B1 ClCs by PET-OMAD-S (machine-learned potential) -> volume per atom 40.9 Å3/atom [observed: volume 43.24 Å³/atom (diffraction)]
Ge2SSe, free-standing 2D crystal by revPBE (remark: doubtful) -> valence band maximum below the vacuum level 4.16 eV
Na5Cl4Br in R-3m, neutral Cl vacancy (site 1 of 2), 30-atom cell, from the pure elements by PBEsol -> formation energy E_f 4.47 eV
C4NbTa3 in P-6m2, point defect O_C (next to 5 Ta), substituted fraction x = 1/16 by PBE (remark: doubtful) -> substitution energy -1.60 eV
(001)-oriented Al12W surface in Im-3, thickness t = 11.4 Å by PBEsol -> electron work function 3.89 eV
MnSc2Se4 in Fd-3m, neutral point defect Va_Se, cell size N_atoms = 28 by AM05 (remark: doubtful: the moment doesn't fit the electron count, so bands are partly filled on this k-mesh) -> computed largest energy gap near the Fermi level 0.610 eV, computed E_gap (HOMO-LUMO) 0.000 eV
La3Pd2 in R-3 by SevenNet-l3i5 (machine-learned potential) -> Hill shear modulus 3.64 GPa, Hill-averaged Young's modulus 10.63 GPa, second-order elastic constant C11 51.51 GPa, second-order elastic constant C12 44.68 GPa, second-order elastic constant C13 40.90 GPa, second-order elastic constant C33 45.00 GPa
(100)-oriented Ge2HfPt surface in Pmn21, thickness t = 7.6 Å by r2SCAN -> electron work function 4.42 eV